crystal; symmetry; case; experiment; theory; remark; result
ordered In0.5Ga0.5P; No. 156; (11-20) surface, 8.1 Å thick film; -; revPBE; -; ionization energy 5.4 eV
CdZnO2; P3m1; -; -; rSCAN; -; "calculated widest DOS gap near the Fermi level EF 0.369 eV; calculated electronic gap between occupied and empty levels 0.369 eV"
TiNbC2; No. 166; (11-20) surface, 9.3 Å thick film; -; PBEsol; -; "average nearest-neighbour interatomic distance 2.118 Å; extent of the slab's atomic coordinates along the surface normal 7.714 Å; shortest interatomic distance d_min 2.035 Å"
CaMgH4; No. 11; (100) surface, 17.3 Å thick film; -; PBE; -; ionization energy 5.8 eV
orthorhombic dinickel silicide; -; (010) surface, 3.7 Å thick film; -; PBEsol; -; E_surf 2.2 J/m2
C54 titanium disilicide; -; (001) surface, 10.7 Å thick film; TiSi2 (Fddd): work function = 3.95 eV; r2SCAN; -; work function Φ 3.7 eV
Ru; -; (0001) film, about 13 Å thick, with Pd for the outermost Ru; -; r2SCAN; -; calculated Eg 0.0 eV
Ag2CuNiIn8; No. 89; -; -; PBE; -; "near-Fermi-level density of states (DOS, window half-width ≈ 0.4 eV) 0.423 states/eV per atom; mixing energy relative to AgCuIn4 and AgNiIn4 in the I422 structure -1.353 meV/atom"
KNO3; R3m; Ba substituting for K, 1 in 7; -; r2SCAN; -; "unit cell dimension a 5.442 Å; lattice parameter c 8.784 Å; mean dopant–neighbour distance over the 9 closest atoms 2.790 Å; per-atom volume change ΔV/V0 0.668 %"
Bi2AlFeO6; No. 146; Cd_Fe center, 1 out of 4; -; PBEsol; not the ground state; "unit cell dimension a 5.515 Å; lattice parameter c 13.57 Å; mean dopant–neighbour distance over the 6 closest atoms 2.245 Å; per-atom volume change ΔV/V0 1.631 %"
r-BN; R3m; sheet, 1 layer; BN (hexagonal (h-BN), P63/mmc): smallest direct gap = 6.45 eV (film, doped, 300 K, photocurrent excitation spectroscopy); vdW-DF2; -; calculated smallest valence-to-conduction band gap at the same k-point 4.702 eV
Ga2PAs; P3m1; neutral As interstitial, 36-atom cell; -; HSE03; doubtful; net μ_spin per cell 1 μB
TlGaPAs; No. 156; (11-20) surface, 8.2 Å thick film; -; PBE; -; calculated Eg 1.0 eV
Hf4Zr3TiS16; No. 164; -; -; PBE+D3(BJ); -; "elastic constant C33 45.19 GPa; elastic constant C44 12.66 GPa; maximum zone-centre vibrational frequency of the computational cell 347.6 cm⁻¹; mixing energy relative to HfZrS4 and HfTiS4 in the P-3m1 structure 2.051 meV/atom"
rock salt lanthanum arsenide; -; (001) surface, 15.5 Å thick film; -; PET-OMAD-S (machine-learned potential); -; E_surf 0.5 J/m2
2H-SnS2; P-3m1; -; -; LDA; -; effective mass of electrons 0.37 mₑ
Li2Nb2N3F3; No. 5; -; -; PBEsol; -; average bond length from Li to its 3 closest atoms 1.985 Å
Hf2TiN3; C2/m; neutral Hf vacancy (site 1 of 2), 36-atom cell, from the pure elements; -; PET-MAD-S 1.6 (machine-learned potential); -; formation energy 1.6 eV
NaSi2N3; No. 36; (110) surface, 14.3 Å thick film; -; revTPSS; -; ionization energy 4.4 eV
ordered Sn0.2Si0.8C; No. 160; neutral V_Si center (site 2 of 4), 40-atom cell, chemical potentials of the pure elements; -; PBE; doubtful: it includes the strain energy of another functional's geometry; formation energy 6.7 eV
ordered In0.5Al0.5P; No. 26; (010) surface, 6.9 Å thick film; In0.5Al0.5P (zincblende random alloy, F-43m): smallest direct gap = 2.6 eV (film, low-temperature optical absorption); PBEsol; -; calculated smallest valence-to-conduction band gap at the same k-point 1.852 eV
alpha-aluminum trifluoride; -; neutral V_F center, supercell of 32 atoms; -; PBEsol+D3(BJ); -; "net μ_spin per cell 1 μB; highest spin magnetic moment among all atomic sites 0.351 μB"
MnCo; No. 187; -; -; PBE; -; "near-Fermi-level density of states (DOS, window half-width ≈ 0.2 eV) 1.293 states/eV per atom; average electron speed at the Fermi level 3.166 10⁵ m/s"
NiCu5; -; film, in (010) orientation,, ~11 Å thick, outermost Cu replaced by Ag; -; optB88-vdW; -; near-Fermi-level density of states (DOS, window half-width ≈ 0.2 eV) 0.403 states/eV per atom